First-principles data

rhombohedral CdSSnTe (space group R3m) by PET-OMat-S (machine-learned potential) → second-order elastic constant C44 12.29 GPa, Poisson's ratio (Voigt–Reuss–Hill average) 0.337, isotropic aggregate V_P 2.629 km s⁻¹, transverse elastic wave velocity in the polycrystal 1.303 km s⁻¹, Debye temperature from elastic wave velocities 136.4 K
HgTe (space group P3221) by DFT-r2SCAN → second-order elastic constant C44 14.96 GPa, Poisson's ratio (Voigt–Reuss–Hill average) 0.206, isotropic aggregate V_P 1.776 km s⁻¹, transverse elastic wave velocity in the polycrystal 1.081 km s⁻¹, Debye temperature from elastic wave velocities 111.1 K; vs measured: HgTe (F-43m): Poisson's ratio 0.344 (isotropic average of measured elastic constants), longitudinal speed of sound 2.76 km/s (298 K), Debye temperature 147.5 K
trigonal AsIn3P2 (space group P3m1) by DFT (LDA) → second-order elastic constant C44 27.85 GPa, Poisson's ratio (Voigt–Reuss–Hill average) 0.294, H_V (empirical estimate) 4.799 GPa, isotropic aggregate V_P 4.593 km s⁻¹, transverse elastic wave velocity in the polycrystal 2.480 km s⁻¹, Debye temperature from elastic wave velocities 279.0 K
AlNZr2 MAX phase by PET-OMat-S (machine-learned potential) → second-order elastic constant C44 93.66 GPa
NbCoB (space group P-62m) by PET-OMat-S (machine-learned potential) → second-order elastic constant C44 173.9 GPa, Poisson's ratio (Voigt–Reuss–Hill average) 0.268, isotropic aggregate V_P 7.284 km s⁻¹, transverse elastic wave velocity in the polycrystal 4.102 km s⁻¹, Debye temperature from elastic wave velocities 609.9 K
γ-TiAl (space group P4/mmm) by EAM (force field) → second-order elastic constant C44 27.45 GPa, Poisson's ratio (Voigt–Reuss–Hill average) 0.355, isotropic aggregate V_P 5.290 km s⁻¹, transverse elastic wave velocity in the polycrystal 2.511 km s⁻¹, Debye temperature from elastic wave velocities 324.6 K; vs measured: TiAl (γ, P4/mmm): Poisson's ratio 0.238
rhombohedral cadmium titanium tin oxide (CdTi2SnO6) (space group R3) by SevenNet-0 (machine-learned potential) → second-order elastic constant C44 21.65 GPa
trigonal manganese platinum gold antimonide (Mn3PtAu2Sb3) (space group P3m1) by PET-OMat-S (machine-learned potential) → second-order elastic constant C44 15.31 GPa
Ge3Si3N8 (space group R3) by PET-OMAD-S (machine-learned potential) → second-order elastic constant C44 101.5 GPa, Poisson's ratio (Voigt–Reuss–Hill average) 0.280, H_V (empirical estimate) 17.42 GPa, isotropic aggregate V_P 8.952 km s⁻¹, transverse elastic wave velocity in the polycrystal 4.950 km s⁻¹, Debye temperature from elastic wave velocities 751.4 K
trigonal magnesium cadmium zinc oxide (MgCd2Zn3O6) (space group P3m1) by MACE-MPA-0 (machine-learned potential) → second-order elastic constant C44 23.65 GPa
rhombohedral scandium aluminum phosphide (ScAlP2) (space group R3m) by PET-OMat-S (machine-learned potential) → second-order elastic constant C44 7.14 GPa, Poisson's ratio (Voigt–Reuss–Hill average) 0.386, isotropic aggregate V_P 6.152 km s⁻¹, transverse elastic wave velocity in the polycrystal 2.653 km s⁻¹, Debye temperature from elastic wave velocities 311.8 K
trigonal Cd8SSe4Te3 (space group P3m1) by Stillinger-Weber (force field) → second-order elastic constant C44 24.46 GPa
Pd3Au5 (space group I4/mmm) by PET-OMat-S (machine-learned potential) → second-order elastic constant C44 49.50 GPa
tetragonal BiCa4OP (space group I4mm) by MACE-MPA-0 (machine-learned potential) → second-order elastic constant C44 31.05 GPa
trigonal intermetallic RuIr2Ni (space group P3m1) by MACE-MPA-0 (machine-learned potential) → second-order elastic constant C44 119.0 GPa, Poisson's ratio (Voigt–Reuss–Hill average) 0.297, isotropic aggregate V_P 5.512 km s⁻¹, transverse elastic wave velocity in the polycrystal 2.959 km s⁻¹, Debye temperature from elastic wave velocities 412.6 K
tetragonal As4GaIn4N (space group I-4m2) by PET-OMAD-S (machine-learned potential) → second-order elastic constant C44 35.59 GPa
tetragonal lead calcium vanadium oxide (PbCaVO4) (space group I4mm) by PET-OMat-S (machine-learned potential) → second-order elastic constant C44 27.49 GPa, Poisson's ratio (Voigt–Reuss–Hill average) 0.350, isotropic aggregate V_P 5.138 km s⁻¹, transverse elastic wave velocity in the polycrystal 2.469 km s⁻¹, Debye temperature from elastic wave velocities 347.2 K
rhombohedral intermetallic La2Mg17 (space group R-3m) by PET-OMat-S (machine-learned potential) → second-order elastic constant C44 21.51 GPa, Poisson's ratio (Voigt–Reuss–Hill average) 0.234, isotropic aggregate V_P 5.366 km s⁻¹, transverse elastic wave velocity in the polycrystal 3.161 km s⁻¹, Debye temperature from elastic wave velocities 357.8 K
rhombohedral indium gallium aluminum oxide (InGa2AlO6) (space group R3) by MACE-MPA-0 (machine-learned potential) → second-order elastic constant C44 74.02 GPa
cubic intermetallic Li2CdPb (space group Fm-3m) by DFT-PBEsol → second-order elastic constant C44 35.75 GPa, Poisson's ratio (Voigt–Reuss–Hill average) 0.282
quartz-type GeO2 by MACE-MPA-0 (machine-learned potential) → second-order elastic constant C44 32.02 GPa, Poisson's ratio (Voigt–Reuss–Hill average) 0.239, isotropic aggregate V_P 4.339 km s⁻¹, transverse elastic wave velocity in the polycrystal 2.541 km s⁻¹, Debye temperature from elastic wave velocities 345.1 K; vs measured: C44 37 GPa (single crystal, Brillouin scattering), longitudinal speed of sound 4.1 km/s (α-quartz, polycrystal), transverse speed of sound 2.55 km/s (α-quartz, polycrystal); GeO2 (amorphous): Poisson's ratio 0.21; GeO2 (tetragonal, P42/mnm): Debye temperature 870 K
CoPt2Fe (space group I-4m2) by EAM (force field) → second-order elastic constant C44 92.00 GPa, Poisson's ratio (Voigt–Reuss–Hill average) 0.384, isotropic aggregate V_P 4.338 km s⁻¹, transverse elastic wave velocity in the polycrystal 1.883 km s⁻¹, Debye temperature from elastic wave velocities 270.5 K
trigonal N3SiZr2 (space group P-3m1) by MACE-MPA-0 (machine-learned potential) → second-order elastic constant C44 130.8 GPa, Poisson's ratio (Voigt–Reuss–Hill average) 0.329, isotropic aggregate V_P 7.574 km s⁻¹, transverse elastic wave velocity in the polycrystal 3.820 km s⁻¹, Debye temperature from elastic wave velocities 574.8 K
hexagonal potassium mercury antimonide (KHgSb) (space group P63/mmc) by PBE+D3(BJ) (remark: doubtful: it relaxed to a cell whose proportions differ from the given one's by over 8%) → second-order elastic constant C44 18.00 GPa, Poisson's ratio (Voigt–Reuss–Hill average) 0.226, isotropic aggregate V_P 2.977 km s⁻¹, transverse elastic wave velocity in the polycrystal 1.772 km s⁻¹, Debye temperature from elastic wave velocities 185.1 K
ilmenite NaSbO3 (space group R-3) by PET-OMAD-S (machine-learned potential) → second-order elastic constant C44 19.58 GPa, Poisson's ratio (Voigt–Reuss–Hill average) 0.297, isotropic aggregate V_P 5.021 km s⁻¹, transverse elastic wave velocity in the polycrystal 2.700 km s⁻¹, Debye temperature from elastic wave velocities 379.4 K
tetragonal cadmium tin telluride (Cd3SnTe4) (space group P4/mmm) by PET-OMAD-S (machine-learned potential) → second-order elastic constant C44 15.34 GPa, Poisson's ratio (Voigt–Reuss–Hill average) 0.303, isotropic aggregate V_P 3.305 km s⁻¹, transverse elastic wave velocity in the polycrystal 1.758 km s⁻¹, Debye temperature from elastic wave velocities 193.0 K
cubic intermetallic ThRh3 (space group Pm-3m) by DFT-PBEsol → second-order elastic constant C44 96.59 GPa, Poisson's ratio (Voigt–Reuss–Hill average) 0.306, isotropic aggregate V_P 4.832 km s⁻¹, transverse elastic wave velocity in the polycrystal 2.553 km s⁻¹, Debye temperature from elastic wave velocities 331.4 K
tetragonal GeN2Zr (space group P4/mmm) by MACE-MPA-0 (machine-learned potential) → second-order elastic constant C44 17.02 GPa, Poisson's ratio (Voigt–Reuss–Hill average) 0.354, isotropic aggregate V_P 5.773 km s⁻¹, transverse elastic wave velocity in the polycrystal 2.742 km s⁻¹, Debye temperature from elastic wave velocities 398.3 K
Hg7S4Se3 (space group R3m) by Stillinger-Weber (force field) → second-order elastic constant C44 19.50 GPa
YInN2 (space group P4/mmm) by DFT-PBEsol → second-order elastic constant C44 107.8 GPa
trigonal hafnium molybdenum nitride (Hf2MoN3) (space group P-3m1) by SevenNet-0 (machine-learned potential) → second-order elastic constant C44 71.95 GPa, Poisson's ratio (Voigt–Reuss–Hill average) 0.435, isotropic aggregate V_P 5.109 km s⁻¹, transverse elastic wave velocity in the polycrystal 1.729 km s⁻¹, Debye temperature from elastic wave velocities 261.6 K
hexagonal GeNi3Pd3Si2 (space group P-6) by SevenNet-l3i5 (machine-learned potential) → second-order elastic constant C44 57.98 GPa, Poisson's ratio (Voigt–Reuss–Hill average) 0.388, isotropic aggregate V_P 5.175 km s⁻¹, transverse elastic wave velocity in the polycrystal 2.217 km s⁻¹, Debye temperature from elastic wave velocities 316.4 K